First-principles data

According to DFT-PBEsol, Nb3Tl (Pm-3n) has a theoretical density of 10.92 g/cm^3, an avg. NN distance rNN of 2.716 Å, a lattice parameter along the a axis of 5.277 Å and a ⟨d⟩ from the Tl site to its 12 NNs of 2.950 Å. When it is measured, a = 5.297 Å (diffraction). According to PBE+D3(BJ), trigonal Cd₂In₂O₅ (P3̄m1) has a theoretical density of 7.355 g/cm^3, an avg. NN distance rNN of 2.242 Å, a lattice parameter along the a axis of 3.342 Å, a lattice parameter c of 12.48 Å and a ⟨d⟩ from the In site to its 6 NNs of 2.251 Å. At the DFT-PBEsol level, Al4In7GaN12 (P3m1) shows a theoretical density of 5.942 g/cm^3, an avg. NN distance rNN of 1.997 Å, a lattice parameter along the a axis of 6.695 Å, a lattice parameter c of 8.275 Å and a ⟨d⟩ from the In site to its 4 NNs of 2.126 Å. At the DFT-PBEsol level, Sn5SSe2Te2 (Cm) shows a theoretical density of 6.265 g/cm^3, an avg. NN distance rNN of 2.987 Å, a lattice parameter along the a axis of 7.411 Å, a b of 4.279 Å, a lattice parameter c of 17.54 Å and a cell angle beta (conventional cell) of 98.09 degrees. According to DFT-PBE, cubic Ba₂ZrHfO₆ (Fm3̄m) has a theoretical density of 7.082 g/cm^3, an avg. NN distance rNN of 2.278 Å, a lattice parameter along the a axis of 8.437 Å and a minimum Zr–neighbor distance d_min of 2.119 Å. At the DFT-PBE level, cubic Si₃C₅ (P4̄3m) shows a theoretical density of 3.230 g/cm^3, an avg. NN distance rNN of 1.746 Å, a lattice parameter along the a axis of 4.202 Å and a ⟨d⟩ from the C site to its 4 NNs of 1.793 Å. According to DFT-r2SCAN, trigonal Mg₂SiO₄ (P3̄m1) (C2/m starting geometry) has a theoretical density of 3.124 g/cm^3, an avg. NN distance rNN of 1.768 Å, a lattice parameter along the a axis of 6.055 Å, a lattice parameter c of 4.710 Å and a minimum Mg–neighbor distance d_min of 1.995 Å. In the lab, Mg2SiO4 (forsterite, Pnma) shows a density of 3.214 g/cm³ (298 K, theoretical, from X-ray diffraction). According to DFT-PBEsol, TiTa (Pm-3m) has a theoretical density of 11.26 g/cm^3, an avg. NN distance rNN of 2.799 Å, a lattice parameter along the a axis of 3.232 Å and a minimum Ti–neighbor distance d_min of 2.799 Å. At the DFT-PBE level, monoclinic EuZnAlP₂ (P2/m) shows a theoretical density of 5.133 g/cm^3, an avg. NN distance rNN of 2.543 Å, a lattice parameter along the a axis of 6.601 Å, a b of 4.168 Å, a lattice parameter c of 7.203 Å and a cell angle beta (conventional cell) of 90.10 degrees. At the DFT-PBE level, orthorhombic Pb₂ZrNbO₆ (Pmm2) shows a theoretical density of 8.017 g/cm^3, an avg. NN distance rNN of 2.124 Å, a lattice parameter along the a axis of 4.155 Å, a b of 8.263 Å, a lattice parameter c of 4.190 Å and a ⟨d⟩ from the Nb site to its 5 NNs of 2.033 Å. According to rev-vdW-DF2, NiSe (P4/nmm) has a theoretical density of 6.633 g/cm^3, an avg. NN distance rNN of 2.363 Å, a lattice parameter along the a axis of 3.606 Å, a lattice parameter c of 5.302 Å and a minimum Ni–neighbor distance d_min of 2.363 Å. Experiment gives NiSe (mäkinenite, R3m) a density of 7.23 g/cm³. According to DFT (LDA), SrPbNbTiO6 (I-4) has a theoretical density of 7.248 g/cm^3, an avg. NN distance rNN of 2.098 Å, a lattice parameter along the a axis of 5.548 Å, a lattice parameter c of 7.913 Å and a ⟨d⟩ from the Nb site to its 6 NNs of 1.990 Å.